Computed values

crystal & space group & case & method & result & lab value \\
\hline
RuIrCuAl & P4mm & - & PET-OMat-S (machine-learned potential) & shear modulus (Hill average) 78.59 GPa; Young's modulus (Hill average) 207.9 GPa; elastic constant C11 294.2 GPa; elastic constant C12 144.0 GPa; elastic constant C13 182.4 GPa; elastic constant C33 194.0 GPa & - \\
orthorhombic dicalcium silicide & - & - & GGA-PBEsol & shear modulus (Hill average) 22.92 GPa; Young's modulus (Hill average) 57.31 GPa; Poisson's ratio (Hill average) 0.250; longitudinal speed of sound in a polycrystal 5.523 km/s; transverse speed of sound in a polycrystal 3.188 km/s & - \\
B2 ruthenium monosilicide & - & - & PET-OMAD-S (machine-learned potential) & shear modulus (Hill average) 113.6 GPa; Young's modulus (Hill average) 295.9 GPa; elastic constant C11 455.3 GPa; elastic constant C12 146.8 GPa; elastic constant C44 92.36 GPa; Poisson's ratio (Hill average) 0.302 & - \\
TiLi2Al & Fm-3m & - & MACE-MPA-0 (machine-learned potential) & shear modulus (Hill average) 52.15 GPa; Young's modulus (Hill average) 117.8 GPa; elastic constant C11 92.85 GPa; elastic constant C12 33.15 GPa; elastic constant C44 75.76 GPa; Poisson's ratio (Hill average) 0.130 & - \\
ordered Sc0.5Al0.5N & R-3m & biaxially strained by -1.6% in the (0001) plane & GGA-PBEsol & shear modulus (Hill average) 179.2 GPa; Young's modulus (Hill average) 437.0 GPa; elastic constant C11 527.0 GPa; elastic constant C12 148.4 GPa; elastic constant C13 106.8 GPa & - \\
SnGeSe4 & I-4 & - & PET-OMAD-S (machine-learned potential) & shear modulus (Hill average) 9.12 GPa; Young's modulus (Hill average) 22.30 GPa; elastic constant C11 24.36 GPa; elastic constant C12 0.31 GPa; elastic constant C13 16.87 GPa; elastic constant C33 31.58 GPa & - \\
zinc-blende BeS & F-43m & - & r²SCAN & shear modulus (Hill average) 69.05 GPa; Young's modulus (Hill average) 167.1 GPa; elastic constant C11 162.1 GPa; elastic constant C12 62.83 GPa; elastic constant C44 86.18 GPa & - \\
ordered In0.5Ga0.5N & R3m & - & GGA-PBEsol & shear modulus (Hill average) 70.04 GPa; Young's modulus (Hill average) 182.7 GPa; elastic constant C11 263.1 GPa; elastic constant C12 101.4 GPa; elastic constant C13 88.75 GPa & - \\
LiIrGa2 & Fm-3m & - & PET-OMAD-S (machine-learned potential) & shear modulus (Hill average) 33.90 GPa; Young's modulus (Hill average) 93.43 GPa; elastic constant C11 137.6 GPa; elastic constant C12 122.8 GPa; elastic constant C44 81.02 GPa; Poisson's ratio (Hill average) 0.378 & - \\
Cu3Sn & Pm-3m & - & PET-OMAD-S (machine-learned potential) & shear modulus (Hill average) 34.53 GPa; Young's modulus (Hill average) 94.00 GPa; elastic constant C11 154.1 GPa; elastic constant C12 92.36 GPa; elastic constant C44 37.21 GPa; Poisson's ratio (Hill average) 0.361 & Cu3Sn (Pmmn): shear modulus 41.69 GPa (293 K, from Young's modulus and Poisson's ratio measured in compression); Cu3Sn (phase not stated): Young's modulus 134.2 GPa (nanoindentation), Poisson's ratio 0.299 (298 K) \\
MoGeSi & P4/nmm & - & PET-OMat-S (machine-learned potential) & shear modulus (Hill average) 132.5 GPa; Young's modulus (Hill average) 314.3 GPa; elastic constant C11 319.3 GPa; elastic constant C12 117.1 GPa; elastic constant C13 79.18 GPa; elastic constant C33 315.2 GPa & - \\
rock-salt CsCl & Fm-3m & - & GGA-PBEsol & shear modulus (Hill average) 6.72 GPa; Young's modulus (Hill average) 17.53 GPa; elastic constant C11 34.52 GPa; elastic constant C12 5.08 GPa; elastic constant C44 3.73 GPa; highest zone-centre vibration of the computed cell 107.1 cm⁻¹ & CsCl (Pm-3m): shear modulus 10.1 GPa (298 K, Hill average of single-crystal elastic constants, ultrasonic), Young's modulus 25 GPa \\
SrAs2O6 & P-31m & - & PET-OMAD-S (machine-learned potential) & shear modulus (Hill average) 57.51 GPa; Young's modulus (Hill average) 147.6 GPa; elastic constant C11 265.8 GPa; elastic constant C12 106.0 GPa; elastic constant C13 55.56 GPa; elastic constant C33 135.0 GPa & - \\
tetragonal titanium dihydride & - & - & PET-OMAD-S (machine-learned potential) & shear modulus (Hill average) 18.02 GPa; Young's modulus (Hill average) 51.81 GPa; elastic constant C11 202.4 GPa; elastic constant C12 98.24 GPa; elastic constant C13 135.0 GPa; elastic constant C33 135.9 GPa & - \\
K & Fm-3m & - & PET-OMAD-S (machine-learned potential) & shear modulus (Hill average) 1.10 GPa; Young's modulus (Hill average) 2.95 GPa; elastic constant C11 3.61 GPa; elastic constant C12 2.99 GPa; elastic constant C44 2.38 GPa; Poisson's ratio (Hill average) 0.346 & K (bcc, Im-3m): shear modulus 1.3 GPa, Young's modulus 3.6 GPa; K (phase not stated): Poisson's ratio 0.35 (83 K) \\
ordered In0.5Sc0.5N & R3m & - & PET-OMat-S (machine-learned potential) & shear modulus (Hill average) 47.52 GPa; Young's modulus (Hill average) 126.8 GPa; elastic constant C11 212.2 GPa; elastic constant C12 97.20 GPa; elastic constant C13 78.01 GPa; elastic constant C33 213.3 GPa & - \\